First-principles data

DFT (PBEsol) run on ZnSiO3 (R3c) finished: average volume per atom = 8.4 Å3/atom [experiment: ZnSiO3 (C2/c): volume 11.05 Å³/atom (diffraction)]
DFT (PBEsol) run on Ga₃InAs₄ (Pmm2, no. 25) finished: average volume per atom = 23.9 Å3/atom